DFT results

Cu₂YGdO₂Te₂ (space group P4mm) was studied in r2SCAN, where its me* in the ab plane equals 3.5 m0 and its conduction-band effective mass along c equals 1.1 m0.
Within r2SCAN, Ru₄MoSc₃ (space group P4/mmm) is found to have a Sc 3d partial density of states at the Fermi level per eV per Sc atom of 0.25, a Mo 4d partial density of states at the Fermi level per eV per Mo atom of 0.68 and a Ru 4d partial density of states at the Fermi level per eV per Ru atom of 0.31.
Within r²SCAN+U, MgFe₃P₃O₁₂ (space group P1) is found to have an effective mass of holes at 8° to the bc-plane normal of 18 m0 and a hole effective mass mh* at 7° from [010] of 36 m0.
Within r²SCAN shifted to the HSE06 gap, Li3Mn2US6 (space group C2/m) is found to have a static index of refraction (electronic only) of 2.60, an electronic contribution to the dielectric constant of 6.75, an optical constant n at 589 nm of 3.10, a long-wavelength refractive-index anisotropy of 0.245, a birefringence (λ = 589 nm) of 0.565 and a lowest photon energy with direct absorption coefficient α_dir ≥ 1 μm⁻¹ of 2.19 eV.
Within r2SCAN, WTiNa₂O₆ (space group P4mm) is found to have an electron density-of-states effective mass of 1.4 m0, an effective density of states for electrons at T = 300 K of 4e+19 per cm³, an energy of the next conduction band above the lowest one of 0.80 eV, a hole eff. mass of 1.7 m0, a hole density-of-states effective mass of 4.4 m0 and a hole effective density of states (Nv) at 300 K of 2.3e+20 per cm³.
ZnRhLa (space group P6̄2m) was studied in r2SCAN, where its volume-normalised absorption cross-section of a small spherical particle in water over 400–700 nm equals 15 μm²/μm³ and its volume-normalised absorption cross-section of a small spherical particle in water over 700–1350 nm equals 4.9 μm²/μm³.
Within r2SCAN, MgCu3 (space group P63/mmc) is found to have an occupation n_3d per Cu atom of 9.8 and a mean energy of the filled copper 3d states measured from the Fermi level of -3.14 eV.
PuCs₅O₆ (space group C2/m) was studied in r2SCAN, where its K0 equals 34 GPa.
AgPt₂Y₂ (space group P4/mbm) was studied in r2SCAN, where its average Bader volume of Y equals 14.7 Å^3, its average Bader volume of Pt equals 26.9 Å^3 and its average Bader volume of Ag equals 24.3 Å^3.
URh6Si4 (space group P-6m2) was studied in r2SCAN, where its N(EF) including spin-orbit coupling equals 0.37 per eV per atom.
Within r2SCAN, SrInP₂O₈ (space group C2/m) is found to have an average Bader volume of Sr of 17.7 Å^3, an average Bader volume of In of 11.2 Å^3, an average Bader volume of P of 2.8 Å^3 and an average Bader volume of O of 16.1 Å^3.
Tl8PaSe6 (space group R-3) was studied in HSE06, where its theoretical smallest direct band-gap energy Eg,dir equals 1.54 eV.
Within r2SCAN, InYSr (space group P4/nmm) (remark: metallic, and in good metals electrons carry most of the heat) is found to have a bulk-to-shear modulus ratio of 2.10, a longitudinal wave speed cL of 3.41 km/s, a transverse speed of sound of 1.84 km/s, an average sound velocity of 2.06 km/s, a Debye temperature of 185 K and a κL,min of 0.36 W/m·K.
Within r2SCAN, NiDyB₄ (space group I4/mmm) is found to have a reflectance (λ = 450 nm) of 43 %, a reflectance (λ = 550 nm) of 48 %, a reflectance (λ = 633 nm) of 50 % and a reflectance (λ = 650 nm) of 51 %.
Within r2SCAN, RuPd₂F₈ (space group C2/m) is found to have a stiffness coefficient c11 of 98.7 GPa, a stiffness coefficient c12 of 24.5 GPa, a stiffness coefficient c13 of 28.7 GPa, a stiffness coefficient c22 of 160 GPa, a stiffness coefficient c23 of 42.7 GPa and a stiffness coefficient c33 of 150 GPa.
CsFe2As2 (space group I4/mmm) was studied in r2SCAN, where its theoretical band gap Eg equals 0.27 eV. Measurements on it find a band gap of 0 eV (a metal, no gap).
CrTiGe (space group I4/mmm) was studied in r2SCAN, where its volume-normalised absorption cross-section of a small spherical particle in water over 400–700 nm equals 15 μm²/μm³ and its volume-normalised absorption cross-section of a small spherical particle in water over 700–1350 nm equals 4.8 μm²/μm³.
AlHf₄Ge (space group I422) was studied in r2SCAN, where its bare plasma frequency ωpl equals 3.12 eV, its root mean square (RMS) electron velocity on the Fermi surface equals 3.49 ×10⁵ m/s, its bulk resistivity × electron mean free path equals 18.8 ×10⁻¹⁶ Ω m², its ωp,min equals 2.78 eV, its largest principal value of ωp equals 3.70 eV and its best-axis ρλ equals 12.9 ×10⁻¹⁶ Ω m².
Within r²SCAN with spin–orbit coupling, HgY₂O₄ (space group C2/m) is found to have a spin splitting of the valence band of 0.00 meV, a VB spin-splitting coefficient α of 0.00 eV Å, a conduction-electron spin splitting of 0.00 meV and a spin-splitting parameter α of the conduction band of 0.00 eV Å.
Ga₃CuGd (space group I4mm) was studied in r2SCAN, where its volume per atom equals 17.8 Å³ per atom. Experiment gives it a volume of 17.87 Å³/atom (293 K, diffraction).
InAgS₂ (space group P3m1) was studied in r²SCAN+rVV10, where its interband ε2 at 3 eV equals 3.4 and its interband ε2 at 5 eV equals 5.8.
Fe₂Zr₁₃ (space group P1̄) was studied in r2SCAN, where its volume per atom equals 21.5 Å³ per atom.
Within r2SCAN, BaY2PdO5 (space group P4/mbm) is found to have an electron density-of-states effective mass of 9.9 m0, an effective density of states for electrons at T = 300 K of 7.8e+20 per cm³, an energy of the next conduction band above the lowest one of 0.00 eV, a hole eff. mass of 3.0 m0, a hole density-of-states effective mass of 4.9 m0 and a hole effective density of states (Nv) at 300 K of 2.7e+20 per cm³.
LuCuSn (space group P63/mmc) was studied in r2SCAN, where its shear elastic modulus equals 48.3 GPa, its Young's modulus equals 122 GPa, its Poisson's ratio ν equals 0.26, its ρ equals 9.64 g/cc, its bulk modulus equals 79.1 GPa and its universal anisotropy index (5G_V/GR + KV/KR − 6) equals 0.51.